MgScPt₂Ga₂ in P3̄m1 by r2SCAN meta-GGA -> V/N 16.7 Å³/atom
rutile niobium dioxide by DFT (PBEsol) -> V/N 11.7 Å³/atom; vs experiment: NbO2 (I41/a): volume = 11.72 Å³/atom (diffraction)
TaNb₅P₆ in Amm2 by r2SCAN meta-GGA -> V/N 16.0 Å³/atom
manganese monoboride in I4₁/amd, under an applied pressure of 10 GPa by r2SCAN meta-GGA -> V/N 8.1 Å³/atom; vs experiment: MnB (Pnma) at ambient pressure: volume = 8.58 Å³/atom (diffraction)
MoRu3Ni2 in Amm2, -1% uniaxial strain along [100] by rev-vdW-DF2 -> V/N 13.0 Å³/atom
FeNi₂S₄ in C2/m by r2SCAN meta-GGA (remark: doubtful: it relaxed to a cell whose proportions differ from the given one's by over 8%) -> V/N 15.4 Å³/atom; vs experiment: FeNi2S4 (Fd-3m): volume = 15.14 Å³/atom (diffraction)
LiBeP in P6₃/mmc by MACE-MPA-0 (machine-learned potential) -> V/N 14.6 Å³/atom; vs experiment: LiBeP (P4/nmm): volume = 13.15 Å³/atom (diffraction)
In3AlAs4 in Cmmm by DFT (PBEsol) -> V/N 21.6 Å³/atom
TiClI₃ in P6₃mc by r2SCAN+D3(BJ) (remark: doubtful: two programs disagree under rev-vdW-DF2) -> V/N 41.1 Å³/atom
CdAu₄As₂ in R3̄m by DFT (PBEsol) -> V/N 18.3 Å³/atom
Sc₅In₃ in P6₃/mcm by DFT (PBEsol) -> V/N 23.1 Å³/atom
CeAs₅ in P2₁/m by PET-OMat-S (machine-learned potential) -> V/N 23.2 Å³/atom